r²SCAN+rVV10 predicts that MgCd$_{2}$S$_{3}$ (#71) has a magnetic moment of 0.00 μB/atom. r²SCAN+rVV10 predicts that Bi$_{3}$InSe$_{6}$ (#160) has a density ρ of 7.18 g/cm3, an energy above the convex hull of competing phases of 4 meV/atom and an E$_{coh}$ of 3.14 eV/atom. DFT-r2SCAN predicts that CsBaCo₄As₄ (Cmmm, #65) has a magnetic moment of 0.00 μB/atom. DFT-PBE gives B2 TiRu (#221) a heat of formation of -0.75 eV/atom. Measurements on it find a formation enthalpy of -154 kJ/mol (calorimetry). r²SCAN+rVV10 predicts that PbI2 (P63/mmc) has a density ρ of 6.11 g/cm3, an energy above the convex hull of competing phases of 81 meV/atom and an E$_{coh}$ of 2.65 eV/atom. As measured, PbI2 (2H, P-3m1) has a density of 6.16 g/cm³. As measured, PbI2 (P-3m1) has a cohesive energy of 140.5 kcal/mol, or 2.031 eV per atom (298 K). DFT-PBE predicts that Fe$_{3}$Co$_{4}$As (#229) has a maximum local magnetic moment of 2.85 Bohr magnetons, a μ_0M_s of 1.85 T, an absolute value of the spin polarization at E$_{F}$ of 52 % and a magnetic energy difference ΔE = E$_{other}$ − E$_{FM}$ (lowest-energy other order) of 107 meV per magnetic atom. DFT-PBE gives LuCoGa$_{5}$ (#123) a density ρ of 8.15 g/cm3, an energy above the convex hull of competing phases of -16 meV/atom, an E$_{coh}$ of 3.62 eV/atom and a N(E$_{F}$) of 0.31 per eV per atom. DFT-r2SCAN predicts that CoNiSn (#194) has an average volume per atom of 13.8 Å³ per atom. Experimentally, it has a volume of 12.76 Å³/atom (diffraction). r²SCAN+rVV10 predicts that Na$_{2}$P$_{3}$ (#12) has a density ρ of 2.13 g/cm3 and an E$_{coh}$ of 3.00 eV/atom. DFT-r2SCAN predicts that CsCrF$_{4}$ (#189) has an average volume per atom of 17.2 Å³ per atom. Experiment gives CsCrF4 (P-62m) a volume of 17.28 Å³/atom (293 K, diffraction). DFT-r2SCAN predicts that TiReSi (#189) has a shear modulus of elasticity of 143 GPa and a Young's modulus (Y) of 357 GPa. DFT-HSE06 gives CaPtSn$_{2}$O$_{6}$ (#65) a heat of formation of -1.75 eV/atom. DFT-r2SCAN predicts that CrS (#131) has a maximum local magnetic moment of 3.31 Bohr magnetons, a μ_0M_s of 0.00 T and a magnetic energy difference ΔE = E$_{other}$ − E$_{FM}$ (lowest-energy other order) of -28 meV per magnetic atom. Measurements on CrS (monoclinic, C2/c) find an ordered moment of 3.4 μB (for Cr, neutron diffraction). DFT-r2SCAN gives LiW$_{2}$BO$_{8}$ (#34) a heat of formation of -2.37 eV/atom. DFT-r2SCAN gives KFe4S5 (C2/m) a maximum local magnetic moment of 3.11 Bohr magnetons, a μ_0M_s of 0.00 T and a magnetic energy difference ΔE = E$_{other}$ − E$_{FM}$ (lowest-energy other order) of -370 meV per magnetic atom. DFT-PBE gives Lu$_{7}$Pt$_{2}$S$_{2}$ (#44) a density ρ of 11.06 g/cm3, an E$_{coh}$ of 5.37 eV/atom and a N(E$_{F}$) of 0.77 per eV per atom.